First-principles data

tetradymite-type Sb2SeTe2 by PBE+D3(BJ) => length of lattice vector a 4.187 Å, cell length c 29.33 Å, mass per unit volume 6.464 g cm⁻³, ⟨dNN⟩ 2.986 Å, shortest Se–neighbor distance in the first coordination shell 2.993 Å, distance from selenium to the furthest atom in its first coordination sphere 2.993 Å; vs observed: a = 4.178, c = 29.896 Å (rhombohedral tetradymite, 300 K, hexagonal setting, powder XRD)
Cs2PdC2 (P-3m1), at 2 GPa by PBE (remark: without LO-TO splitting) => highest phonon wavenumber at q = 0 (without LO–TO splitting) 1845 cm-1; vs observed: Cs2PdC2 (P-3m1) at ambient pressure: highest zone-centre phonon 1841 cm⁻¹ (powder, Raman)
trigonal ordered Cd0.5Zn0.5S0.5Se0.5 (P3m1), -3% biaxial strain parallel to (0001) by PBE => calculated lowest direct band-gap energy E_dir 0.469 eV; vs observed: Cd0.5Zn0.5S0.5Se0.5 (wurtzite, P63mc): band gap 2.43 eV (film, 300 K, optical transmission)
monoclinic Y3AlO6 (Cm) by PBE (remark: doubtful: it includes the strain energy of another functional's geometry) => enthalpy of formation -3.23 eV atom⁻¹
tetragonal Ba2BiTaO6 (P4/mmm) by LDA (remark: doubtful: it includes the strain energy of another functional's geometry) => enthalpy of formation -2.77 eV atom⁻¹
orthorhombic Ge2N2O (Cmc21), +2% biaxial strain parallel to (100) by PET-MAD-S 1.6 (machine-learned potential) => cell volume per atom 14.2 Å3/atom; vs observed: unstrained Ge2N2O (Cmc21): volume 13.68 Å³/atom (diffraction)
trigonal ordered ZnSe0.75Te0.25 (P3m1) by r2SCAN => cell volume per atom 24.2 Å3/atom
FeCo2Si6 (P-3m1), +2% uniaxial strain along [0001] by PBE => electronic DOS in a window of about ±0.2 eV centered on the Fermi energy 0.518 states/eV per atom
tetragonal FeCo4Ni3 (P-4m2) by MEAM (force field) => cell volume per atom 11.2 Å3/atom
tetragonal ordered W0.5Mo0.5O3 (P4mm), (001) biaxial strain, ε∥ = +2%, ε⊥ = 0 by HSE06@PBE => calculated band-gap energy 1.77 eV
tetragonal PbCaSn2O6 (I-42m) by WC => me* 0.39 m_0
WMo3Se8 (P-6m2), +1% uniaxial strain along [1-100] by PBE+D3(BJ) => mean transverse normal strain -0.178 %